First-principles data

1. Si2H2Cl4 (P21/c): HISS calculated direct band gap 6.406 eV
2. Pt₅Mo₃ (Pmm2), +2.4% uniaxial strain parallel to [100]: r2SCAN meta-GGA calculated energy band gap 0.00 eV
3. Bi₂Ca₅O₂ (P4/mmm), (001) biaxial strain, ε_∥ = +3.6%, ε_⊥ = 0: r2SCAN meta-GGA 50th-percentile optical transition energy 3.961 eV, energy relative to the unstrained structure 24.75 meV per atom, avg. in-plane stress (+ = tension) 4.350 GPa
4. Sn₃Nb₂Se₁₀ (C2/m): HISS calculated energy band gap 0.42 eV
5. C₇H₅AtO₂ (P2₁): DD-r2SCANH calculated energy band gap 4.08 eV
6. nickel nitride (P6₃22): HSE06 hybrid DFT K_0 208 GPa
7. Ga₄Mn (Im3̄m), sheared by +4.5% between the [110] and [001] axes: DFT (PBEsol) (remark: not the ground state) magnetic moment 0.11 Bohr magnetons per atom
8. TiMnSe4 (P2/m): r2SCAN+rVV10 density of electronic states g(E) within roughly 0.2 eV on either side of the Fermi level 0.297 states/eV per atom, spin polarization near the Fermi level 72.30 %, maximum local spin moment 3.356 μ_B
9. AlTi₄C₂S (P6̄m2): OFR2 density of electronic states g(E) within roughly 0.2 eV on either side of the Fermi level 0.287 states/eV per atom
10. Pd₃Mn₂Ge (P3̄m1), under 6 GPa pressure: MS-PBEl V/N 14.2 Å³ per atom
11. ordered W₀.₅Mo₀.₅O₃, sheet, strained +1.6% along both in-plane axes: HSE12s (remark: doubtful) electron affinity χ 6.48 eV
12. AlGaSe₃ (Cmc2₁), +2% uniaxial strain parallel to [001]: DD-RSH-CAM calculated direct band gap 1.985 eV
13. SnAl₃IrY₃Ge (P6̄), -1.5% uniaxial strain parallel to [112̄0]: HISS calculated energy band gap 0.00 eV
14. copper cadmium tin selenide (Fmm2): DFT (PBEsol) V/N 24.1 Å³ per atom [measured: Cu2CdSnSe4 (I-42m): volume 24.26 Å³/atom (diffraction)]
15. Ti3NbN2 (Imma): optB88-vdW density of electronic states g(E) within roughly 0.4 eV on either side of the Fermi level 0.534 states/eV per atom
16. Sn₃Cu₃Ag (I4mm): MS-PBEl density of electronic states g(E) within roughly 0.2 eV on either side of the Fermi level 0.375 states/eV per atom
17. SiF4 (Fdd2): HSE06+D3(BJ) calculated energy band gap 10.02 eV
18. ordered K₂MgSn₀.₅Si₀.₅ (Amm2): GW (G0W0 from r2SCAN) calculated energy band gap 0.62 eV
19. Pt₂TiSe₃Te₃ (P31m), under biaxial strain of +2.4% in the (0001) plane: rev-vdW-DF2 V/N 24.1 Å³ per atom
20. Zn₇Ta (Fm3̄m), +3% uniaxial strain parallel to [111]: OFR2 density of electronic states g(E) within roughly 0.2 eV on either side of the Fermi level 0.280 states/eV per atom, uniaxial stress σ (positive in tension) 4.266 GPa
21. CoW₄Nb₅ (P4/mmm), under biaxial strain of +1.5% in the (100) plane: HSE06 hybrid DFT (remark: not the ground state; doubtful) V/N 16.5 Å³ per atom
22. Ge3SbO4F3 (R3): DFT-LDA calculated energy band gap 2.34 eV
23. BiAg₆PS₆ (R3): PET-OMAD-S (machine-learned potential) V/N 21.0 Å³ per atom
24. ordered Cd₀.₅Hg₀.₅S (Pna2₁), under biaxial strain of -0.75% in the (001) plane: HSE06 hybrid DFT V/N 25.5 Å³ per atom